First-principles data

Mg2GeO4 in I-42d, +1.5% biaxial strain in the (001) plane by r2SCAN -> energy relative to the unstrained cell 1.961 meV/atom, mean in-plane stress, positive in tension 1.994 GPa
ZnSr2N2O8 in C2/m by HSE06 -> volume 13.1 Å³/atom
NiIrMnTi in P42/mmc by r²SCAN+rVV10 -> density of states within about 0.2 eV of the Fermi level 0.482 states/eV per atom, spin polarisation near the Fermi level -77.40 %, largest spin moment on one atom 3.689 μB
Cd2Pb3Se5 in R-3m, +1% uniaxial strain along [11-20] by PBEsol (remark: doubtful: the gap is so narrow that the bands may be inverted) -> hole mass (harmonic mean over directions) 0.218 m_e
Cu6PtNb2Ti in P4mm by PET-OMat-S (machine-learned potential) -> shear modulus (Hill average) 46.84 GPa, Young's modulus (Hill average) 127.0 GPa, elastic constant C11 200.1 GPa, elastic constant C12 106.8 GPa, elastic constant C13 136.2 GPa, elastic constant C33 167.0 GPa
CTe2 in P42/mnm, at 0.5 GPa by HSE06+D3 -> calculated smallest direct gap 2.134 eV
Pt2PdSrO6 in Cmmm by HSE06 -> calculated smallest direct gap 1.596 eV
Sc2AgAsSe2 in I-4m2 by MS0 -> mean electron effective mass 1.15 m_e
Al4As3Sb in I-42m by MACE-MPA-0+D3(BJ) (machine-learned potential) -> bulk modulus 80 GPa
CuTa2O6 in P42/mnm, -1.5% uniaxial strain along [110] by PBEsol -> net magnetic moment 0.11 μB/atom
BiMnLiO in Pmma by WC -> calculated band gap 0.00 eV
PbAgNi2 in Fm-3m by r2SCAN -> bulk modulus 134 GPa
Al2Ga3N4P in R3m, at 3 GPa by PBEsol -> density of states within about 0.2 eV of the Fermi level 0.086 states/eV per atom
MgYRh2Ga2 in P-3m1 by PBEsol -> bulk modulus 109 GPa
CdZn2Se3 in P3m1 by PBEsol (remark: doubtful) -> mean electronic relative permittivity 8.051, long-wavelength refractive index (mean over directions) 2.837
Zn2NiSc3 in P4/mmm by r2SCAN -> formation energy -0.44 eV/atom
Ti4MnSe8 in C2/m by PET-OMat-S (machine-learned potential) -> lowest optical phonon at the zone centre (negative if imaginary) 94.13 cm⁻¹
Tl2NaSbO4 in I-4 by LDA (VWN) -> calculated band gap 1.90 eV
Bi2Ni2Pd2Zr3P2 in Pm by PBEsol -> density of states within about 0.4 eV of the Fermi level 0.445 states/eV per atom
AgZr3Hf3Sb2 in P-62m by PET-OMat-S (machine-learned potential) -> elastic constant C44 66.26 GPa, Poisson's ratio (Hill average) 0.330, longitudinal speed of sound in a polycrystal 4.202 km/s, transverse speed of sound in a polycrystal 2.115 km/s, elastic Debye temperature 251.8 K
MgC2 in P42/mnm, -0.75% biaxial strain in the (110) plane by rSCAN (remark: doubtful) -> hole mass (harmonic mean over directions) 1.420 m_e
Al4NiLu2Si2 in I4/mmm by HSE06 -> density of states within about 0.2 eV of the Fermi level 0.262 states/eV per atom
Ti2La2O7 in C2/m by PBEsol -> formation energy -3.38 eV/atom
SnSe2 in I4/mcm by rVV10 -> volume 27.0 Å³/atom; vs measured: SnSe2 (P-3m1): volume 25.73 Å³/atom (diffraction)